GeAs2Te4 in R-3m, +2.4% biaxial strain in the (0001) plane / HLE17 / calculated smallest direct gap: 0.414 eV
In2ZnSe4 in P-42m, (001)-plane biaxial strain: -2% / GW (G₀W₀@r²SCAN) / calculated smallest direct gap: 2.096 eV; vs expt.: unstrained In2ZnSe4 (alloy, I-42m): smallest direct gap = 1.82 eV
Zn2MgO3 in I4/mmm, (001)-plane biaxial strain: -1.6% / B1WC / calculated smallest direct gap: 4.225 eV; vs expt.: Zn2MgO3 (alloy, P63mc): band gap = 3.99 eV (film, optical transmission)
Ca4SrO5 in C2/m, (001)-plane biaxial strain: +1.6% / DFT-HSE06 / calculated smallest direct gap: 5.477 eV
rock-salt BaO in Fm-3m, (001)-plane biaxial strain: +0.5% / DD-r²SCANH / calculated smallest direct gap: 4.143 eV; vs expt.: unstrained BaO (NaCl type, Fm-3m): smallest direct gap = 3.98 eV (single crystal, 2 K, direct gap at X point)
K2ThBr6 in P-31m, -1% uniaxial strain along [11-20] / r²SCAN+rVV10+SOC / calculated smallest direct gap: 4.385 eV
TlLiZn3O4 in Cm, on the lattice of TlLiCd3O4 / DFT (LDA) (remark: doubtful: a control may not isolate what it is meant to, or may not be quite as described) / calculated smallest direct gap: 1.877 eV
B1 AlN, +0.8% [111] uniaxial strain / DFT-PBEsol / calculated smallest direct gap: 5.451 eV; vs expt.: AlN (F-43m): smallest direct gap = 5.93 eV (film, spectroscopic ellipsometry)
C in Fd-3m, +1.5% biaxial strain in the (110) plane / DFT-r2SCAN / calculated smallest direct gap: 5.479 eV; vs expt.: unstrained C (diamond, Fd-3m): smallest direct gap = 7.3 eV (Γ25'v to Γ15c)
RbPN2 in Fd-3m / TASK / calculated smallest direct gap: 4.672 eV
CuLuO2 in R-3m, (10-10)-plane biaxial strain: -1% / DFT-HSE06 / calculated smallest direct gap: 4.052 eV / strain energy: 2.683 meV atom⁻¹ / half-trace of the in-plane stress tensor (compression negative): -2.963 GPa
TlHGeF6 in P1 / DFT-HSE06 / calculated smallest direct gap: 6.415 eV
CuNa2SbS4 in I-42m / DFT-HSE06 / calculated smallest direct gap: 1.992 eV
ZnMgSe2 in P3m1, -3% [0001] uniaxial strain, lateral dimensions fixed / SCAN / calculated smallest direct gap: 2.174 eV
HfBa2Se4 in I4/mmm / DFT-HSE06 / calculated smallest direct gap: 1.380 eV
hexagonal La2O3 in P-3m1, (10-10)-plane biaxial strain: +0.8% / LAK / calculated smallest direct gap: 4.447 eV; vs expt.: La2O3 (C-form, Ia-3): optical gap = 5.6 eV (film, onset of strong absorption, UV absorption edge)
Sr2CaS3 in P-3m1 / DD-RSH-CAM / calculated smallest direct gap: 4.699 eV
ScIn2AlN4 in R-3m, +3.6% biaxial strain in the (0001) plane / DFT-HSE06 / calculated smallest direct gap: 2.672 eV
CdPSeTe2 in C2/m / HSE06+D3 / calculated smallest direct gap: 1.628 eV
In5GaAl2O12 in P1, +3% biaxial strain in the (100) plane / optB88-vdW / calculated smallest direct gap: 1.859 eV
Cs3NbSeTe3 in R3m / r²SCAN0 / calculated smallest direct gap: 2.984 eV
Na2TlPBr6 in R-3 / rSCAN / calculated smallest direct gap: 2.194 eV
SnAu2BaSe4 in I222 / r²SCAN0 / calculated smallest direct gap: 2.390 eV
CdPb5Se3Te3 in P3m1 / DFT-PBEsol / calculated smallest direct gap: 0.580 eV